First-principles data

When Sn4PtTe10 (P-3m1, #164) (at 6 GPa) is calculated with rev-vdW-DF2, the N(E) within ~0.4 eV of EF is 0.497 states/eV per atom.
When wurtzite ZnS (P63mc) (-1.5% biaxial strain in the (0001) plane, other dimensions held) is calculated with Stillinger-Weber (force field), the E_strain is 5.778 meV/atom and the mean in-plane stress (negative in compression) is -3.492 GPa.
We ran PW91 on Li2SnF6 (P-31m) (+1% uniaxial strain along [11-20], other dimensions held) (remark: doubtful) and found that its orientationally averaged effective hole mass (harmonic average) is 2.622 m₀.
We ran MACE-MPA-0 (machine-learned potential) on BiVO4 (bismuth vanadate) (P4/nbm, #125) (+0.8% uniaxial strain along [100]) and found that its E_strain is 0.225 meV/atom and its σ (uniaxial, tension positive) is 0.690 GPa.
When cubic perovskite CaSnO3 (Pm-3m) is calculated with RPBE, the computed smallest direct gap is 1.539 eV.
We ran B3LYP on ordered In0.5Al0.5Sb (P-4m2, #115) (+2% biaxial strain in the (110) plane) and found that its computed smallest direct gap is 1.345 eV.
When Cu2ScAlO4 (C2/m, #12) (-1% uniaxial strain along [010]) is calculated with PBEsol, the computed smallest direct gap is 2.054 eV.
When Ag (Fm-3m) is calculated with rVV10, the bulk elastic modulus is 93 GPa. As measured, it has a bulk modulus of 103.8 GPa (300 K, adiabatic).
We ran PET-MAD-S 1.6 (machine-learned potential) on SiGe (R-3m) (remark: without LO-TO splitting) and found that its highest-frequency Γ mode without LO–TO splitting is 467 cm⁻¹. When Si0.5Ge0.5 (diamond-type random alloy, Fd-3m) is measured, the highest zone-centre phonon is 490 cm⁻¹ (film, 300 K, Raman scattering).
When TiAl3O6 (R3, #146) (on the lattice of YAl3O6) is calculated with r²SCAN, the N(E) within ~0.2 eV of EF is 0.441 states/eV per atom, the spin polarisation near the Fermi level is 100 % and the highest spin moment of any atom is 0.914 Bohr magnetons.
When Cs4SnS4 (P-43m, #215) (+3.6% biaxial strain in the (001) plane, other dimensions held) is calculated with PBEsol, the E_strain is 8.040 meV/atom and the mean in-plane stress (negative in compression) is 0.863 GPa.
When W2MoO9 (P-3m1, #164) (+3% biaxial strain in the (0001) plane, other dimensions held) is calculated with HSE06@PBE, the computed electronic band gap is 1.82 eV.
When LuMn2Fe2Ge2 (P21212) is calculated with PBE, the a-axis length is 6.784 angstrom, the b is 7.543 angstrom and the cell parameter along the c axis is 3.935 angstrom.
When YGaAl2O6 (Pm, #6) is calculated with RPBE, the effective mass of electrons is 0.42 m₀.
When Ti4CrFe2Ni (R3m, #160) is calculated with SevenNet-0 (machine-learned potential), the atomic volume is 13.3 Å³/atom.
We ran r²SCAN on ordered Sn1.5Ge0.5C (P63mc, #186) (-2.25% biaxial strain in the (0001) plane) and found that its (0001) out-of-plane strain is 0.982 %.
When In2SbBi (P4mm, #99) (at 6 GPa) is calculated with PBE+D3(BJ), the atomic volume is 25.5 Å³/atom.
When ZnSiN2 (zinc silicon nitride) (P-6m2, #187) is calculated with PBE, the N(E) within ~0.2 eV of EF is 0.383 states/eV per atom.
We ran MACE-MPA-0 (machine-learned potential) on CaZnSeTe (P3m1) and found that its bulk elastic modulus is 35 GPa.
We ran CHGNet 0.3.0 (machine-learned potential) on rock-salt cadmium sulfide (Fm-3m, #225) and found that its Voigt–Reuss–Hill shear modulus is 15.88 GPa, its VRH Young's modulus is 44.52 GPa, its elastic constant C11 is 102.0 GPa, its elastic constant C12 is 61.87 GPa, its elastic constant C44 is 13.57 GPa and its Poisson's ratio (Hill) is 0.401. In experiments on CdS (P63mc), the Young's modulus is 41 GPa (polycrystal, 298 K). In experiments on CdS (hexagonal, P63mc), the shear modulus is 15 GPa (polycrystal, 293 K) and the Poisson's ratio is 0.38 (293 K, polycrystal average from single-crystal data).
We ran PBEsol on GeMgSeTe (P4/mmm, #123) and found that its E_f is -0.59 eV atom⁻¹.
When PbZnS2 (R-3m, #166) is calculated with PBE, the computed smallest direct gap is 0.912 eV.
We ran LDA on B1 lithium hydride (-1% uniaxial strain along [111]) and found that its atomic volume is 7.4 Å³/atom. Experimentally, unstrained LiH (Fm-3m) has a volume of 8.16 Å³/atom (diffraction).
We ran PBE+U on Mn2BiGaO5 (P63/mmc, #194) and found that its highest spin moment of any atom is 4.600 Bohr magnetons.
We ran PBE on SnO2 (tin dioxide) (Fd-3m, #227) (remark: doubtful) and found that its orientationally averaged effective hole mass (harmonic average) is 2.673 m₀.
When ε-Ag3Sn (+0.75% biaxial strain in the (001) plane) is calculated with PBE+D3, the N(E) within ~0.2 eV of EF is 0.280 states/eV per atom.
We ran PET-OMat-S (machine-learned potential) on Pt2Ga (P-62m) (remark: without LO-TO splitting) and found that its highest-frequency Γ mode without LO–TO splitting is 207 cm⁻¹.
We ran PBEsol on CdZn2Se3 (P63mc, #186) and found that its atomic volume is 24.2 Å³/atom.
We ran PBEsol on MgAuSn (F-43m, #216) (on the lattice of MgCuSn) and found that its bulk elastic modulus is 143 GPa.
We ran PBE on hexagonal lanthanum oxide (+2% uniaxial strain along [0001]) and found that its effective mass of electrons is 1.48 m₀.
We ran PBEsol on ordered Pd3Ga0.5Al0.5 (P4/mmm, #123) (at 1.5 GPa) and found that its N(E) within ~0.2 eV of EF is 0.808 states/eV per atom.
When ordered Al0.5Ga0.5As (Pmn21, #31) is calculated with PBE, the Voigt–Reuss–Hill shear modulus is 38.94 GPa and the VRH Young's modulus is 96.89 GPa.